First-principles data

LDA gives GaSb (gallium(III) antimonide) (space group I-4m2) (uniaxial strain ε = -2.25% along [110]) a density of states within about 0.2 eV of the Fermi energy of 0.382 states/eV per atom, an average electron speed at the Fermi level of 12.18 10⁵ m/s and a uniaxial stress (tension positive) of -2.686 GPa. TPSS predicts that HfZrWC (space group P-6m2) (-1% uniaxial strain along [0001]) has a density of states within about 0.2 eV of the Fermi energy of 0.879 states/eV per atom. WC gives Fe3PdNi2 (space group C2/m) (ε_biax = +2% in the (001) plane) a density of states within about 0.2 eV of the Fermi energy of 0.830 states/eV per atom, a spin polarization near EF of -62.71 % and a maximum local spin moment of 2.852 μB. PBE predicts that MnFe3Pd2Pt2 (space group P4mm) (-3.6% axial strain along [001] at fixed cross-section) (remark: doubtful: the average over energy may be far from the value at the Fermi level itself, and can even change the other way) has a density of states within about 0.2 eV of the Fermi energy of 0.701 states/eV per atom. PBE+D3(BJ) gives TiPtSe4 (space group P-3m1) a density of states within about 0.2 eV of the Fermi energy of 0.291 states/eV per atom. PBE gives Co3Cu3Cd2N2 (space group P-4m2) (+2.4% (001) biaxial strain, out-of-plane dimension fixed) a density of states within about 0.2 eV of the Fermi energy of 0.496 states/eV per atom, a spin polarization near EF of -48.52 %, a maximum local spin moment of 1.057 μB, an E(ε) − E(0) of 14.66 meV atom⁻¹ and an avg. in-plane stress (+ = tension) of 7.707 GPa. PBEsol predicts that Pt2LiAg3H4 (space group C2) has a density of states within about 0.2 eV of the Fermi energy of 0.125 states/eV per atom. WC predicts that Hf2CSi (space group Pmmn) (P = 3 GPa) has a density of states within about 0.2 eV of the Fermi energy of 0.260 states/eV per atom. RPBE predicts that Cr3Si-type Nb3Sb (remark: doubtful) has a density of states within about 0.2 eV of the Fermi energy of 0.472 states/eV per atom. PBE predicts that MgPd3 (space group Cmmm) (remark: doubtful: the average over energy may be far from the value at the Fermi level itself, and can even change the other way) has a density of states within about 0.2 eV of the Fermi energy of 0.671 states/eV per atom and an average electron speed at the Fermi level of 4.266 10⁵ m/s. r2SCAN predicts that face-centered cubic nickel has a density of states within about 0.2 eV of the Fermi energy of 1.316 states/eV per atom, an average electron speed at the Fermi level of 3.353 10⁵ m/s, a spin polarization near EF of -78.21 %, a shear modulus (VRH average) of 105.7 GPa, a Hill-averaged Young's modulus of 272.8 GPa and an elastic constant C11 of 306.7 GPa. Experimentally, it has a shear modulus of 79 GPa (soft-annealed), a Young's modulus of 200 GPa (fcc) and a C11 of 250 GPa (rounded values). PBE predicts that Mn2SnS4 (space group Cmmm) (remark: doubtful) has a density of states within about 0.2 eV of the Fermi energy of 0.088 states/eV per atom. LDA gives MnRh (space group Pm-3m) (remark: doubtful) a density of states within about 0.2 eV of the Fermi energy of 0.808 states/eV per atom and an average electron speed at the Fermi level of 3.850 10⁵ m/s. SCAN gives BaFe2PAs (space group I4mm) a density of states within about 0.2 eV of the Fermi energy of 0.534 states/eV per atom. PBE gives Au2AgIn (space group Pmm2) a density of states within about 0.2 eV of the Fermi energy of 0.262 states/eV per atom and an average electron speed at the Fermi level of 11.58 10⁵ m/s. r2SCAN predicts that ZrTi2N3 (space group I4/mmm) (+2% biaxial strain in the (001) plane, other dimensions held) has a density of states within about 0.2 eV of the Fermi energy of 0.402 states/eV per atom, an E(ε) − E(0) of 17.29 meV atom⁻¹ and an avg. in-plane stress (+ = tension) of 12.42 GPa. PBEsol predicts that PbCdSeTe (space group Amm2) (on the lattice of HgCdSeTe) has a density of states within about 0.2 eV of the Fermi energy of 0.130 states/eV per atom. rev-vdW-DF2 predicts that HfZrN2 (space group P4/mmm) (-2% uniaxial strain along [100]) has a density of states within about 0.2 eV of the Fermi energy of 0.304 states/eV per atom, an average electron speed at the Fermi level of 10.19 10⁵ m/s, an E(ε) − E(0) of 5.141 meV atom⁻¹ and a uniaxial stress (tension positive) of -7.253 GPa. r2SCAN gives Pt3Pd3Si2 (space group Pmmm) a density of states within about 0.2 eV of the Fermi energy of 0.316 states/eV per atom. PBE predicts that YReOs2Si2 (space group Cmmm) (P = 1.5 GPa) has a density of states within about 0.2 eV of the Fermi energy of 0.711 states/eV per atom. PBE predicts that Fe2Co3Au3 (space group Pmmm) (P = 4 GPa) has a density of states within about 0.2 eV of the Fermi energy of 0.826 states/eV per atom, a spin polarization near EF of -65.18 % and a maximum local spin moment of 2.990 μB. rev-vdW-DF2 gives NbSTe (space group P-3m1) a density of states within about 0.2 eV of the Fermi energy of 0.750 states/eV per atom. LDA predicts that Co6PtNi (space group P-6m2) has a density of states within about 0.2 eV of the Fermi energy of 0.742 states/eV per atom, a spin polarization near EF of -51.09 % and a maximum local spin moment of 1.667 μB. WC predicts that rock-salt ScN (space group Fm-3m) has a density of states within about 0.2 eV of the Fermi energy of 0.027 states/eV per atom, a shear modulus (VRH average) of 167.1 GPa, a Hill-averaged Young's modulus of 397.0 GPa, an elastic constant C11 of 427.0 GPa, an elastic constant C12 of 104.5 GPa and an elastic constant C44 of 171.1 GPa. LDA gives cubic niobium(IV) carbide a density of states within about 0.2 eV of the Fermi energy of 0.363 states/eV per atom. rVV10 predicts that TeMoO6 (space group Pm) (remark: doubtful) has a density of states within about 0.2 eV of the Fermi energy of 0.157 states/eV per atom. LDA predicts that L10 iron palladium has a density of states within about 0.2 eV of the Fermi energy of 0.622 states/eV per atom, an average electron speed at the Fermi level of 4.788 10⁵ m/s, a spin polarization near EF of -58.02 % and a maximum local spin moment of 2.786 μB. Measurements on it find an ordered moment of 3.01 μB (for Fe, extrapolated from room temperature to 0 K, by neutron diffraction). optB88-vdW predicts that CrFeP2 (space group P-3m1) has a density of states within about 0.2 eV of the Fermi energy of 0.673 states/eV per atom and an average electron speed at the Fermi level of 2.241 10⁵ m/s. PBE gives CoTi (space group P-3m1) a density of states within about 0.2 eV of the Fermi energy of 1.340 states/eV per atom, a spin polarization near EF of -42.42 % and a maximum local spin moment of 1.835 μB. BLYP gives Sr2TiNbO6 (space group P4/mmm) (on the lattice of Sr2ZrNbO6) a density of states within about 0.2 eV of the Fermi energy of 0.267 states/eV per atom. PBE+D3(BJ) predicts that Hg2B (space group P4_2/mnm) has a density of states within about 0.2 eV of the Fermi energy of 0.339 states/eV per atom. WC predicts that a 2D sheet of TaAsCl (uniaxially strained by +3.2% along a shortest lattice vector) (remark: doubtful: the cells may differ in a second way, such as a distortion that only some of them made, so their differences needn't come from the stated change) has a density of states within about 0.2 eV of the Fermi energy of 0.397 states/eV per atom.